First-principles data

| Crystal | Symmetry | Case | experiment | Theory | Remark | Result |
|---|---|---|---|---|---|---|
| InAl2P2As | - | (100) film, about 8 Å thick (on the ordered crystal's own axes) | - | hybrid DFT (HSE06) | - | calculated direct gap E_g,dir 2.423 eV |
| Ta2V3W | R-3m, no. 166 | neutral tantalum antisite on the vanadium site, 24-atom cell, from the pure elements | - | hybrid DFT (HSE06) | doubtful: it includes the strain energy of another functional's geometry | energy of formation 0.54 eV |
| InTe | Fm-3m | neutral In vacancy, 32-atom cell | - | DFT-LDA | - | mean density of states in a window of roughly ±0.4 eV centred on E_F 0.435 states/eV per atom |
| Ti5Ge3 | P63/mcm, no. 193 | cadmium-on-germanium substitution, 1 in 12 | - | r2SCAN+SOC | doubtful: it includes the strain energy of another functional's geometry | energy of substitution 2.62 eV |
| elpasolite K2LiAlH6 | - | sodium-on-potassium substitution, 1 in 8 | - | vdW-DF3-opt2 | - | energy of substitution 0.50 eV |
| chalcopyrite AgAlSe2 | I-42d | In substituting for Al, 1 in 10 | - | hybrid DFT (HSE06) | doubtful: it includes the strain energy of another functional's geometry | energy of substitution 0.94 eV |
| A15 Nb3Si | Pm-3n | Mn substituting for Si, 12.5% Mn | - | PBEsol+DMFT | - | highest long-lived on-site d-electron moment in the paramagnetic (PM) phase 0.506 μB; largest instantaneous d-electron local moment 2.292 μB |
| (11-20)-oriented MnNiF6 surface | R-3, no. 148 | 9.9 Å film | - | r2SCAN+rVV10 | doubtful: the gap is so narrow that the bands may be crossed or inverted | calculated energy gap 0.10 eV |
| VRh3 | P63/mmc | (0001) surface, 6.4 Å film | - | r2SCAN+rVV10 | - | electron work function 5.11 eV |
| MgLa2MnO6 | R-3, no. 148 | - | - | DFT (r2SCAN) | - | net magnetic moment μ 0.30 μB/atom |
| beta-TaNO | P21/c | (110) surface, 3.5 Å film | bulk TaNO (P21/c): smallest direct gap = 2.67 eV (powder, optical) | HSE12 | - | calculated direct gap E_g,dir 3.269 eV |
| Nb2VS6 | P-31m, no. 162 | - | - | HSE06+D3(BJ) | - | net magnetic moment μ 0.25 μB/atom |
| (11-20)-oriented TaMo2C surface | P63/mmc, no. 194 | 6.0 Å film | - | DFT (r2SCAN) | - | average nearest-neighbour interatomic distance 2.202 Å; separation of the film's two opposite outermost atomic planes 4.811 Å |
| Ag2GeS2Se | Cmc21, no. 36 | - | - | DFT (PBEsol) | doubtful: the gap is so narrow that the bands may be inverted | electron band mass 0.07 m_e |
| BaSr2Sc2O6 | I4/mmm | Ca substituting for Sr, 1 in 6 | - | hybrid DFT (HSE06) | - | calculated max. energy gap near E_F 3.401 eV; calculated HOMO-LUMO gap 3.401 eV |
| HfZr2Ag | - | (110) film, about 9 Å thick | - | DFT (r2SCAN) | - | electron work function 3.93 eV |
| Pb3P2Se6 | P-3 | - | - | DFT (PBEsol) | doubtful | average high-frequency dielectric constant 12.97; direction-averaged n(0) 3.602 |
| Pt2Cu | Cmcm, no. 63 | - | - | TM | - | mean density of states in a window of roughly ±0.2 eV centred on E_F 0.933 states/eV per atom |
| Ti5In2Sn | I4/mmm, no. 139 | neutral tin monovacancy, 40-atom cell | - | DFT (r2SCAN) | - | average displacement of first-nearest-neighbor atoms away from the defect site -0.018 Å; maximum displacement of a host atom from its unrelaxed position 0.043 Å |
| 2H-WSe2 | - | lithium-on-tungsten substitution, 1 in 18 | WSe2 (P63/mmc): band gap = 1.2 eV (n-type) | HSE06+D3(BJ) | - | calculated max. energy gap near E_F 0.550 eV; largest atomic spin magnetic moment 0.118 μB |
| SrAuSbSe3 | P21/m, no. 11 | - | - | HSEsol | - | mean density of states in a window of roughly ±0.4 eV centred on E_F 0.068 states/eV per atom |
| ZrRh3Zn2 | P-3m1, no. 164 | - | - | DFT (PBEsol) | - | formation energy -0.65 eV atom⁻¹ |
| In2Al3P2As3 | Imm2, no. 44 | - | - | DFT (PBEsol) | without LO-TO splitting | highest optical phonon frequency at Γ 414 cm-1 |
| (1 0 1)-oriented PtTe surface | P42/mmc, no. 131 | 6.8 Å film | - | HISS+SOC | doubtful: it includes the strain energy of another functional's geometry | specific surface energy 0.72 J m⁻² |
| Rh5PtAl6 | Cmmm, no. 65 | neutral aluminum monovacancy (next to 6 Al, 2 Pt and 6 Rh), 36-atom cell | - | hybrid DFT (HSE06) | - | mean density of states in a window of roughly ±0.4 eV centred on E_F 0.224 states/eV per atom |
| Sb3Se4 | R-3m, no. 166 | - | - | r2SCAN+D3(BJ) | - | mean atomic volume 27.0 A^3/atom |
| Sn2Ge4Te5S | Pm, no. 6 | - | - | TM | - | calculated energy gap 0.18 eV |
| SnSeTe | C2/m | - | - | DFT (r2SCAN) | doubtful: it includes the strain energy of another functional's geometry | formation energy -0.22 eV atom⁻¹ |
| (1 0 0)-oriented SrRu2Ge2 surface | I4/mmm, no. 139 | 6.4 Å film | - | DFT (PBEsol) | - | electron work function 3.95 eV |
| B1 InSe | - | beryllium-on-indium substitution, 1 in 16 | - | DFT (r2SCAN) | doubtful: it includes the strain energy of another functional's geometry | energy of substitution 0.39 eV |
| HfTiTeS2Se | P1, no. 1 | - | - | rev-vdW-DF2 | - | crystallographic density D_x 5.796 g/cm³; average nearest-neighbour interatomic distance 2.524 Å; a 7.188 Å; lattice parameter b 7.189 Å; lattice constant c 7.292 Å; mean nearest-neighbour (NN) distance of sulfur for a coordination number of 3 2.485 Å |
| Zr4BN2 | Cmcm, no. 63 | carbon-on-nitrogen substitution, 1 in 12 | - | DFT (PBEsol) | - | energy of substitution 2.08 eV |